Calculated properties

Task: estimate the HSE06 result for As substituting for S in chalcopyrite CuInS2 (I-42d) (1 in 16).
Answer: calculated largest Eg near the Fermi energy 0.842 eV and calculated ε(lowest unoccupied) − ε(highest occupied) 0.000 eV
In experiments on undoped CuInS2 (chalcopyrite, I-42d), the band gap is 1.53 eV (single crystal, 300 K, spectroscopic ellipsometry).